Calculated properties

| Formula | Space group | Case | measured | Functional | Remark | Result |
|---|---|---|---|---|---|---|
| Y₂Ga₂Se (yttrium gallium selenide) | No. 166 | - | - | TM | - | cell volume per atom 21.7 Å³ per atom |
| Pt₂P₃N | No. 4 | -3% [010] uniaxial strain | - | r2SCAN | without LO-TO splitting | highest Γ-point phonon frequency 734 cm^-1 |
| indium vanadate (InVO₄) | No. 141 | - | - | PBEsol | doubtful: two programs disagree under PBEsol | static k value 21.1 |
| ZrTiCo₂Cu₂In₂ | No. 115 | ε_biax = +0.8% in the (110) plane | - | r2SCAN | without LO-TO splitting | highest Γ-point phonon frequency 240 cm^-1 |
| MgHg₂S₃ (magnesium mercury sulfide) | No. 71 | - | - | r2SCAN | - | formation enthalpy -0.54 eV/atom |
| intermetallic CaCuAl₆ | No. 123 | - | - | r2SCAN | - | cell volume per atom 18.7 Å³ per atom |
| SnSi4Ge5 | R3m | - | - | LDA | - | formation enthalpy 0.06 eV/atom |
| Ti₆GaSb (titanium gallium antimonide) | No. 200 | - | - | PBEsol | without LO-TO splitting | highest Γ-point phonon frequency 318 cm^-1 |
| CsNa4CuO2Se | P4/mmm | - | - | HSE12 | - | CBM effective mass 0.65 m₀ |
| NaIrTe2 | P63/mmc | +0.75% biaxial strain in the (0001) plane | - | GLLB-SC | - | computed energy gap 0.93 eV |
| MnFe2Si | Fm-3m | -0.75% uniaxial strain along [001] | unstrained MnFe2Si (Fm-3m): saturation moment per atom 0.4625 μB (2 K, spontaneous magnetization) | MS0 | - | net magnetic moment μ 0.75 μ_B/atom |
| LaIrGaN | P4/nmm | - | - | LDA | - | cell volume per atom 16.7 Å³ per atom |
| LaTaO4 | I41/a | +1.2% biaxial strain in the (001) plane | - | LDA | - | computed energy gap 4.55 eV |
| SiSSe | C2/m | - | - | HSE06+D3 | - | computed energy gap 3.41 eV |
| intermetallic TiRh₂ | No. 194 | - | - | PBEsol | - | computed energy gap 0.00 eV |
| ScGaAl2N4 | Pmm2 | +2% biaxial strain in the (001) plane | - | mBEEF | - | cell volume per atom 11.8 Å³ per atom |